DFT results

DFT (r2SCAN) predicts that hexagonal SiC (space group P63/mmc) (remark: doubtful: it includes the strain energy of another functional's geometry) has a formation enthalpy of 0.50 eV/atom. As measured, SiC (phase not stated) has a formation enthalpy of -65.3 kJ/mol (298 K, marked uncertain).
DFT (PBE) gives tetragonal YTaO4 (space group P-4m2) a calculated minimum direct energy gap of 2.870 eV. Experiment gives YTaO4 (C2/c) a band gap of 5.0 eV (transmittance).
DFT (PBEsol) gives monoclinic CoPdNi2Ge4 (space group Pm) (-1.5% uniaxial strain along [100]) a calculated band gap E_g of 0.00 eV.
MACE-MPA-0 (machine-learned potential) gives rhombohedral ScBiAl2O6 (space group R3) (+1.6% uniaxial strain along [0001], other dimensions held) an E_strained − E_unstrained of 1.779 meV/atom and a longitudinal stress in uniaxial tension (+) or compression (−) of 3.273 GPa.
WC predicts that trigonal WReS2Se2 (space group P3m1) has a density of electronic states g(E) within roughly 0.4 eV on either side of the Fermi level of 0.447 states/eV per atom, a spin polarization around the Fermi energy of 6.72 % and a largest local spin magnetic moment μ_spin of 0.281 μB.
DFT (PBE) gives a sheet of NbWReS6 a calculated minimum direct energy gap of 1.367 eV.
PET-OMAD-S (machine-learned potential) gives HfNbN2 (space group I41/amd) an average volume per atom of 10.9 Å^3/atom.
DFT (PBE) gives PdCoSi2 (space group P21/m) a ⟨d_NN⟩ (Co site, 10-fold coordination) of 2.533 Å.
DFT (PBE) gives In2BN3 (space group P63mc) (remark: doubtful: it includes the strain energy of another functional's geometry) a formation enthalpy of 0.27 eV/atom.
DFT (PBE) gives rhombohedral Rb4Ni6AuSn2 (space group R-3m) a largest local spin magnetic moment μ_spin of 0.540 μB.
DFT (PBEsol) predicts that rhombohedral MgCdScGa3O8 (space group R3m) (remark: doubtful) has a directionally averaged hole effective mass (harmonic mean) of 1.549 mₑ.
PET-OMAD-S (machine-learned potential) predicts that NaLiAl2Se4 (space group P4/mmm) has an average volume per atom of 18.9 Å^3/atom.
DFT (PBE) predicts that tetragonal TaVS5 (space group I4mm) (at 3 GPa) has a ΔV/V_0 of -5.607 %.
DFT (PBE) gives cubic Mg2Bi (space group Fm-3m) a lowest ω_opt(Γ) (< 0 if imaginary) of 138.6 1/cm.
DFT (PBEsol) gives monoclinic TiGe2O6 (space group C2) (remark: doubtful) an effective mass of electrons of 1.34 mₑ.
DFT (LDA) gives an atomically thin sheet of NaGaSe2 (on the lattice of InGaSe2) a density of electronic states g(E) within roughly 0.2 eV on either side of the Fermi level of 1.160 states/eV per atom.
DFT (PBE) predicts that tetragonal WTiO4 (space group P-421m) (+4.5% biaxial strain in the (001) plane, other dimensions held) (remark: doubtful: the average over energy may be far from the value at the Fermi level itself, and can even change the other way) has a density of electronic states g(E) within roughly 0.4 eV on either side of the Fermi level of 0.490 states/eV per atom.
DFT (PBEsol) gives rock-salt TaC (space group Fm-3m) (+1.5% uniaxial strain along [001]) (remark: without LO-TO splitting) a maximum zone-center phonon frequency (no LO-TO splitting) of 567 1/cm.
DFT (PBE) predicts that cubic SrF2 (space group Fm-3m) (+1% biaxial strain in the (110) plane) (remark: without LO-TO splitting) has a maximum zone-center phonon frequency (no LO-TO splitting) of 269 1/cm. In experiments on unstrained SrF2 (fluorite, Fm-3m), the highest zone-centre phonon is 383 cm⁻¹ (300 K).
SevenNet-0 (machine-learned potential) gives rhombohedral MgInAlO4 (space group R3m) (+1% uniaxial strain along [1-100]) an E_strained − E_unstrained of 0.534 meV/atom and a longitudinal stress in uniaxial tension (+) or compression (−) of 1.490 GPa.
DFT (PBEsol) gives CuAu-ordered InGaSb2 (space group P-4m2) a mass density of 5.638 g/cm^3, a mean NN distance of 2.706 Å, a unit-cell parameter a of 4.462 Å, a lattice constant c of 6.333 Å and a minimum Ga–neighbor distance d_min of 2.674 Å.
PET-OMat-S (machine-learned potential) predicts that Ni3Ag2Cu7 (space group P-4m2) has a formation enthalpy of 0.09 eV/atom.
DFT (PBE) predicts that tetragonal Cs2LiAsI6 (space group P4/mmm) (+1% biaxial strain in the (001) plane) has an average volume per atom of 43.7 Å^3/atom.
DFT (PBE) predicts that tetragonal CoGa3 (space group P42/mnm) (+2% uniaxial strain along [100]) has a lattice constant c of 6.439 Å, a mass density of 6.910 g/cm^3, a mean NN distance of 2.387 Å, a shortest Ga nearest-neighbour distance of 2.381 Å, a longest center-to-vertex distance in the Ga coordination polyhedron of 2.927 Å and an average transverse strain of -0.522 %. In experiments on unstrained CoGa3 (tetragonal, P42/mnm), a = 6.23, c = 6.431 Å.
DFT (PBEsol) gives anatase TiO2 a calculated minimum direct energy gap of 2.441 eV. Measurements on it find a smallest direct gap of 3.5 eV (anatase).
r2SCAN+D3(BJ) gives rhombohedral CdPSe3 (space group R-3) (+2% biaxial strain in the (0001) plane) a strain perpendicular to the (0001) plane of -1.222 %.
CHGNet 0.3.0 (machine-learned potential) predicts that rhombohedral GaBAs2 (space group R3m) (-1% biaxial strain in the (10-10) plane) has an E_strained − E_unstrained of 1.540 meV/atom and an average of the two in-plane principal stresses (tension taken as positive) of -1.373 GPa.
RPBE+D3 gives P4S3Se3 (space group Cm) (+2.4% biaxial strain in the (001) plane) a density of electronic states g(E) within roughly 0.2 eV on either side of the Fermi level of 0.131 states/eV per atom.
DFT (LDA) gives tetragonal W3Ge2Si4 (space group I4/mmm) (+2.25% biaxial strain in the (001) plane) a density of electronic states g(E) within roughly 0.2 eV on either side of the Fermi level of 0.136 states/eV per atom.
HSE06@PBE gives an atomically thin sheet of WMoSe4 (+1.6% uniaxial strain along a shortest lattice vector) an electron affinity of 3.32 eV.
GW (G0W0@PBE) gives rhombohedral LiInPCl (space group R3m) a calculated minimum direct energy gap of 2.250 eV.
DFT (PBEsol) predicts that rhombohedral ZrNbCN (space group R3m) has a density of electronic states g(E) within roughly 0.2 eV on either side of the Fermi level of 0.326 states/eV per atom, a ⟨v_F⟩ of 6.778 10⁵ m/s, an unscreened plasma energy averaged over polarisation directions of 6.317 eV, a ħω_p,ab of 6.795 eV, a ħω_p,c of 5.230 eV and a product of resistivity and electron mean free path, averaged over directions of 9.285 10⁻¹⁶ Ω m².